First-principles data

hexagonal Mn3Ge (P6_3/mmc) by DFT-HSE06 -> V/N 16.3 A^3/atom
spinel tritin tetranitride (Fd-3m) by r2SCAN, Reuss's bound at 300 K -> bulk modulus B0 181 GPa; vs experiment: bulk modulus = 149 GPa (γ, spinel, equation of state)
RbInS2 (C2/c), using the r2SCAN-rVV10 relaxed structure by HSE06 with spin-orbit coupling -> theoretical minimum direct band gap 3.25 eV
CoTa2O6 (P42/mnm) by DFT-r2SCAN -> Co spin moment 2.57 μ_B
indium monoantimonide (InSb) by DFT (LDA) -> V/N 33.5 A^3/atom; vs experiment: volume = 33.85 Å³/atom (diffraction)
LiSrAlF6 (P-31c) by revPBE -> formation energy per atom -3.46 eV per atom
hcp Re (P63/mmc) by DFT (LDA) -> C33 734 GPa, C44 178 GPa, C66 188 GPa; vs experiment: C33 = 682.7 GPa (single crystal, 298 K, adiabatic), C44 = 160.6 GPa (hexagonal, single crystal, 298 K), C66 = 171.4 GPa (hexagonal, single crystal, 298 K)
cubic dimagnesium germanide by r2SCANh -> bulk modulus B0 57 GPa; vs experiment: bulk modulus = 54.6 GPa (single crystal, from measured single-crystal elastic constants)
Ir3Ge7-type trimolybdenum heptaantimonide by PBE+U -> Mo spin moment 2.68 μ_B
B2 NiAl (Pm-3m) by BEEF-vdW -> V/N 12.2 A^3/atom; vs experiment: volume = 11.96 Å³/atom (diffraction)
monazite lanthanum(III) phosphate by r2SCAN+D4 -> bulk modulus B0 120 GPa; vs experiment: bulk modulus = 125 GPa (single crystal, high-pressure single-crystal X-ray diffraction)
akimotoite (magnesium metasilicate) (R-3) by r2SCANh -> bulk modulus B0 218 GPa; vs experiment: bulk modulus = 212 GPa (ilmenite structure, 298 K, adiabatic)
beta-GaS (P63/mmc), on the r2SCAN+rVV10 structure by CAM-B3LYP -> theoretical minimum direct band gap 5.35 eV; vs experiment: smallest direct gap = 3.05 eV (hexagonal)
NaCl-type caesium fluoride, r²SCAN-relaxed geometry by G₀W₀@HSE06 -> theoretical electronic band gap 9.55 eV; vs experiment: band gap = 9.9 eV (rocksalt)
Ca2InNbO6 (P21/c) by DFT-PBE -> V/N 12.8 A^3/atom; vs experiment: volume = 12.52 Å³/atom (diffraction)
β-magnesium molybdate by PBE+U -> V/N 13.9 A^3/atom; vs experiment: volume = 13.23 Å³/atom (293 K, diffraction)
cadmium silicon diphosphide (CdSiP2) (I-42d) by HSEsol -> isotropic shear modulus 44.6 GPa, aggregate Young's modulus 115 GPa, isotropic Poisson's ratio 0.286, C11 135 GPa, C12 64.7 GPa, C13 71.4 GPa
TmNi2B2C (I4/mmm) by DFT-PBEsol -> formation energy per atom -0.57 eV per atom
orthorhombic calcium metastannate by vdW-DF-cx -> C33 243 GPa, C44 71.9 GPa, C66 91.6 GPa
orthorhombic lead hafnium oxide (Pbam) by MS2 -> theoretical electronic band gap 2.75 eV; vs experiment: band gap = 3.4 eV (perovskite, optical measurement)
TmPO4 (I41/amd) by r2SCAN+rVV10 -> C33 409 GPa, C44 89.5 GPa, C66 22.3 GPa; vs experiment: C44 = 67 GPa (zircon, earlier measurement), C66 = 16 GPa (zircon, earlier measurement)
Rh2Si (Pnma) by vdW-DF2 -> formation energy per atom -0.48 eV per atom
chalcopyrite zinc germanium diarsenide by B3LYP -> theoretical electronic band gap 0.77 eV; vs experiment: band gap = 1.15 eV
filled skutterudite CeOs4P12 by optB86b-vdW -> Ce spin moment 0.00 μ_B